We ran DFT (r2SCAN) on ZnHgCs2F6 (Fm-3m, cubic) and found that its mean atomic volume is 16.9 Å^3/atom.
We ran DFT (r2SCAN) on Mo2AgLaO8 (P-3m1, trigonal) and found that its mean atomic volume is 17.9 Å^3/atom.
We ran r2SCAN+U on Mn3OF5 (P2/m, monoclinic) and found that its mean atomic volume is 12.4 Å^3/atom.
When Fr3LaAs2O8 (P-3m1, trigonal) is calculated with DFT (r2SCAN), the mean atomic volume is 20.9 Å^3/atom.
When TiTaWAl (P4mm) is calculated with DFT (r2SCAN), the mean atomic volume is 16.4 Å^3/atom.
When Pb2Ga2KRb (P4mm, tetragonal) is calculated with DFT (r2SCAN), the mean atomic volume is 33.0 Å^3/atom.
We ran DFT (r2SCAN) on SnGaIn2 (P4/mmm, tetragonal) and found that its mean atomic volume is 24.7 Å^3/atom.
When TaTi8AlCa10Si10O50 (P-1, triclinic) is calculated with DFT (r2SCAN), the mean atomic volume is 11.5 Å^3/atom.
We ran DFT (r2SCAN) on Al9Ni3Dy (R32, rhombohedral) and found that its mean atomic volume is 15.9 Å^3/atom.
When Mn2Tl3Br3Cl4 (Immm, orthorhombic) is calculated with r2SCAN+U+rVV10, the mean atomic volume is 28.5 Å^3/atom.
We ran DFT (r2SCAN) on BiTeO4F (C2/m) and found that its mean atomic volume is 17.4 Å^3/atom.
As measured, C6H8N2O4 (P21/c) has a volume of 10.07 Å³/atom (296 K, diffraction). We ran r2SCAN+rVV10 on C6H8N2O4 (P21/c, monoclinic) and found that its mean atomic volume is 9.3 Å^3/atom.